Crystal	Symmetry	Case	Method	Remark	Result	measured
NaCl-type CHf	-	-	DFT-PBE	-	atomic volume 13 Å^3/atom	-
GaNbZr2H6	Amm2	at 1.5 GPa	optB88-vdW	-	average DOS within approximately ±0.2 eV of the Fermi level 0.375 states/eV per atom	-
full-Heusler AlFe2Nb	-	-	DFT-PBE	-	G_VRH 128.1 GPa; VRH Young's modulus 320.0 GPa; second-order elastic constant C11 382.5 GPa; second-order elastic constant C12 127.0 GPa; second-order elastic constant C44 128.4 GPa	-
C2SbV	-	two-dimensional (2D) nanosheet	DFT-r2SCAN	doubtful	ionization potential (IP) 6.0 eV	-
IrNi3	R-3m	-	SevenNet-0 (machine-learned potential)	-	atomic volume 12 Å^3/atom	-
Co2Fe3Pt	Imma	(001) in-plane biaxial strain of +1%, no out-of-plane cell relaxation	DFT-PBE	-	net magnetization 2.0 μB/atom	-
CsSe6W2	Fd-3m	-	DFT-PBE	-	average DOS within approximately ±0.4 eV of the Fermi level 0.622 states/eV per atom	-
In3GaSe4	I-42m	+1% biaxial strain in the (001) plane	CHGNet 0.3.0 (machine-learned potential)	without LO-TO splitting	highest Γ-point phonon frequency 168 cm^-1	-
HfZrSn2O8	Pm	-	PET-OMat-S (machine-learned potential)	-	lowest optical phonon frequency at Γ (imaginary shown as negative) 46.68 cm^-1	-
B2MoTa	R-3m	-	rSCAN	-	calculated bandgap energy 0.0 eV	-
Si2TiV	Immm	-	PW91	-	average DOS within approximately ±0.2 eV of the Fermi level 0.636 states/eV per atom; average v_F 4.121 10⁵ m/s	-
Al2LaO6Y	Fm-3m	-	DFT-PBE	-	calculated minimum direct band gap 3.094 eV	-
Hg2O5SnSr	P3m1	-	r2SCAN+D3(BJ)	-	atomic volume 14 Å^3/atom	-
NNb	Fm-3m	-	DFT-r2SCAN	without LO-TO splitting	highest Γ-point phonon frequency 384 cm^-1	-
KGaF4	I-4m2	-	DFT-PBE	-	G_VRH 7.45 GPa; VRH Young's modulus 19.64 GPa; second-order elastic constant C11 36.09 GPa; second-order elastic constant C12 18.88 GPa; second-order elastic constant C13 8.30 GPa	-
AsNi2PS2	P2_1	(001) biaxial strain, ε = -2%	PET-OMat-S (machine-learned potential)	-	E_strained − E_unstrained 8.455 meV per atom; ⟨σ_∥⟩ (tension positive) -4.718 GPa	-
Al3La2O9Sc	Cmmm	external pressure of 4 GPa	DFT-PBE	-	atomic volume 10 Å^3/atom	-
MoO3	Pm-3m	-	DFT-PBEsol	-	bulk elastic modulus 224 GPa	-
B2 LaMg	-	-	revPBE	-	atomic volume 32 Å^3/atom	volume 31.29 Å³/atom (diffraction)
BaLaNi2O5	P4/mmm	-	DFT-r2SCAN	-	net magnetization 0.3 μB/atom	-
BiMnPt	P4_2/mmc	-	MACE-MPA-0 (machine-learned potential)	without LO-TO splitting	highest Γ-point phonon frequency 159 cm^-1	-
Cd2HgSeTe2	I-4m2	-	MACE-MPA-0 (machine-learned potential)	-	lowest optical phonon frequency at Γ (imaginary shown as negative) 26.41 cm^-1	-
MnTe2	Pa-3	+3% biaxial strain in the (110) plane	DFT-PBE	-	mass density 6.738 g/cm3; average nearest-neighbor distance 2.744 Å; shortest Te–X distance (X in the first shell) 2.715 Å; distance from Te to its farthest first-shell neighbor 2.810 Å; out-of-plane strain ε_⊥ for the (110) orientation -2.053 %	unstrained MnTe2 (Pa-3): density 6.15 g/cm³ (from lattice constant)
HfO4Sn	P-4m2	-	DFT-PBEsol	-	calculated minimum direct band gap 2.035 eV	-